Formula  Symmetry  Case  expt.  Functional  V/N [A^3/atom]
RbHS  Cmcm  +2% biaxial strain in the (001) plane  -  DFT-PBEsol  25.5
Na1 Nb1 Te2  P-6m2  -  -  DFT-r2SCAN  25.7
Y$_2$In$_2$Se$_5$S  Cm  -3% [001] uniaxial strain  -  HSE06+D3(BJ)  26.6
intermetallic CrCo$_2$In  I4/mmm  -  -  SevenNet-0 (machine-learned potential)  13.3
gold aluminum telluride (AuAlTe$_2$)  I$\bar{4}$2d  -  -  DFT-r2SCAN  30.0
scandium aluminum boride (ScAlB$_4$)  P6/mmm  2:2 superlattice  -  mBEEF  9.2
Ca3SiO  Imma  -  Ca3SiO (Pnma): volume = 20.98 Å³/atom (diffraction)  r2SCAN+D4  20.6
Cd$_2$Hg$_3$S$_2$Te$_3$  R3m  -  -  DFT-PBEsol  30.4